Simulation summary

With HSEsol, we obtain for Mg2Ge4Te2SSe3 (space group Cm) a computed band gap of 0.60 eV.

Measurements on unstrained ZnGeP2 (chalcopyrite, I-42d) find a static permittivity of 11.48. Calculations on chalcopyrite-type zinc germanium phosphide (+3.38% [100]/[001] shear strain) with DFT-r2SCAN yield a static dielectric constant of 12.3.

With PBEsol+SOC, we obtain for FeCl4 (space group Cmmm) a magnetic moment of 0.00 μB/atom.

With DFT-HSE06, we obtain for TiRuAl6 (space group P4/mmm) a lowest optical phonon at the zone centre (negative if imaginary) of 119.0 cm⁻¹.

Experiment gives GaN (2H, P63mc) a band gap of 3.39 eV (direct). With HISS, we obtain for rock-salt GaN (space group Fm-3m) a computed smallest direct gap of 5.511 eV.

Calculations on Na4BrCl3 (space group Pm-3m) with DFT-PBEsol yield a volume of 23.2 Å³/atom.

With DFT-PBEsol, we obtain for Mg2Sc3AlO8 (space group #166) a transverse speed of sound in a polycrystal of 4.708 km/s and an elastic Debye temperature of 696.8 K.

Experiment gives RhZr (Pm-3m) a volume of 17.24 Å³/atom (diffraction). With MACE-MPA-0 (machine-learned potential), we obtain for RhZr (space group Pm-3m) a volume of 18.0 Å³/atom.

Calculations on Ag4NiAu (space group #123) with DFT-HSE06 yield a density of states within about 0.2 eV of the Fermi level of 0.268 states/eV per atom, a shear modulus (Hill average) of 31.60 GPa, a Young's modulus (Hill average) of 86.43 GPa, an elastic constant C11 of 156.5 GPa, an elastic constant C12 of 69.45 GPa and an elastic constant C13 of 100.3 GPa.

With DFT-PBEsol, we obtain for AgSnGaF6 (space group #143) (biaxial ε∥ = -3%, (0001) plane) a lowest optical phonon at the zone centre (negative if imaginary) of 71.22 cm⁻¹, a mean electronic relative permittivity of 3.280, a long-wavelength refractive index (mean over directions) of 1.811 and a birefringence (extraordinary less ordinary index) of -0.097.

With PBEsol+DMFT, we obtain for BaRuP (space group P4/nmm) a computed band gap of 0.00 eV.

In experiments on CdSe (P63mc) at ambient pressure, the bulk modulus is 55 GPa. Calculations on wurtzite cadmium selenide (under 4 GPa pressure) with DFT-PBEsol yield a bulk modulus of 70 GPa.